Calculated properties

Al3BN3Sb in P3m1, #156 by MACE-MPA-0 (machine-learned potential) (remark: without LO-TO splitting) => highest Γ-point phonon frequency 735 cm⁻¹
Cu2InBTe2Se2 in P1, #1 by HSE (remark: without LO-TO splitting) => highest Γ-point phonon frequency 545 cm⁻¹
SrPbSb2O4Cl2 in Amm2 by HSE (remark: without LO-TO splitting) => highest Γ-point phonon frequency 606 cm⁻¹
CdPbGeO4 in Pmc21, +0.8% biaxial strain in the (100) plane by r²SCAN (remark: without LO-TO splitting) => highest Γ-point phonon frequency 536 cm⁻¹
W5Ag in Cmmm, #65 by PET-OMat-S (machine-learned potential) (remark: without LO-TO splitting) => highest Γ-point phonon frequency 195 cm⁻¹
BaPbWO6 in P312, #149, at a pressure of 4 GPa by r²SCAN (remark: without LO-TO splitting) => highest Γ-point phonon frequency 782 cm⁻¹
In2AlP2As in P3m1 by GGA-PBEsol (remark: without LO-TO splitting) => highest Γ-point phonon frequency 422 cm⁻¹
MnP-type NiSi in Pnma, +2% biaxial strain in the (100) plane by GFN1-xTB (tight binding) (remark: doubtful: it relaxed to a cell whose proportions differ from the given one's by over 8%; without LO-TO splitting) => highest Γ-point phonon frequency 286 cm⁻¹ [observed: NiSi (Pnma): highest zone-centre phonon 398 cm⁻¹ (film, Raman scattering at room temperature)]